r²SCAN predicts that BaSnCuSe3 (space group P21/m, #11) has a lattice parameter along the a axis of 8.910 Å, a lattice parameter b of 4.192 Å, a lattice parameter c of 9.076 Å, a calculated density of 5.665 g/cm3, a mean nearest-neighbour (NN) spacing of 2.716 Å and a ∠(a, c) of the conventional cell of 105.8 degrees. PBEsol predicts that V2NbIr3 (space group P4/mmm, #123) has a lattice parameter along the a axis of 2.766 Å, a lattice parameter c of 11.08 Å, a calculated density of 15.11 g/cm3 and a mean nearest-neighbour (NN) spacing of 2.638 Å. r²SCAN+D3(BJ) predicts that C3H6N10O3 (space group P1, #1) (at 2 GPa) (remark: doubtful) has a lattice parameter along the a axis of 3.867 Å and a longest O bond length in the first coordination shell of 1.267 Å. In the lab, C3H6N10O3 (P1) shows a = 3.994, b = 6.999, c = 7.979 Å (single crystal, 296 K, single-crystal XRD, on the paper's own axes). r²SCAN predicts that Ga2AlP3 (space group Cm) (at 2 GPa) has a lattice parameter along the a axis of 14.22 Å, a lattice parameter b of 3.821 Å, a lattice parameter c of 9.135 Å, a calculated density of 3.607 g/cm3, a mean nearest-neighbour (NN) spacing of 2.343 Å and a shortest P–neighbor distance in the first coordination shell of 2.341 Å.